Computed values

| formula | symmetry | theory | remark | theoretical energy band gap [eV] | experiment |
|---|---|---|---|---|---|
| Ba(BrO3)2·H2O | C2/c | HSE | - | 6.0 | - |
| Tl4TeSe3 | C2/c | HSE | - | 0.6 | - |
| rubidium copper tantalum selenide (Rb2CuTaSe4) | Fddd | HSE | - | 2.9 | - |
| Janus SnSeS | P3m1 | HSE | - | 1.6 | SnSeS (alloy, P-3m1): band gap 1.59 eV (nanostructure, diffuse reflectance) |
| beta-H2O4U | - | HSE | - | 4.7 | - |
| LaZn3Ga intermetallic | I4mm | r²SCAN | - | 0.0 | - |
| Mn2O12P3 | R-3 | r2SCAN+U | - | 0.0 | - |
| stannite BeCu2S4Sn | - | r²SCAN | - | 0.3 | - |
| AgSbTe | Pnma | r2SCANh | - | 0.2 | - |
| LiCo2Ni8 intermetallic | C2/m | r²SCAN | - | 0.0 | - |
| HOSm | F-43m | HSE | 4f levels left out | 4.7 | - |
| calcium aluminum tin oxide (Ca2Al2Sn2O9) | Pbcn | HSE | - | 4.9 | - |
| calcium cobalt boride (CaCo2B2) | I4/mmm | r²SCAN | - | 0.0 | - |
| NaAcS2 | R-3m | HSE | - | 3.6 | - |
| barium magnesium molybdenum oxide (Ba2MgMoO6) | Fm-3m | HSE | - | 3.5 | band gap 2.7 eV (powder, diffuse reflectance) |
| AsTe2Ti2 | R-3m | r²SCAN | - | 0.0 | - |
| lithium barium selenide (Li2BaSe2) | I4/mmm | HSE | - | 2.6 | - |
| GeMoO4 | C2/m | r2SCAN0 | - | 2.5 | - |
| CaFeLaO6W | P1 | r2SCAN+U | - | 1.4 | - |
| Y2GeAs | Cmcm | r²SCAN | - | 0.0 | - |
| titanium germanide (Ti2Ge) | I4/mcm | r²SCAN | - | 0.0 | - |
| Cl2Hg3Te2 | I213 | GW (G₀W₀@HSE06) | - | 3.4 | band gap 2.63 eV (295 K, absorption edge) |
| PbPr2S8Si2 | Cc | DD-RSH-CAM | 4f levels left out | 3.6 | - |
| silver gallium tin selenide (AgGaSnSe4) | I-4 | HSE | - | 1.9 | AgGaSnSe4 (tetragonal): band gap 1.7 eV |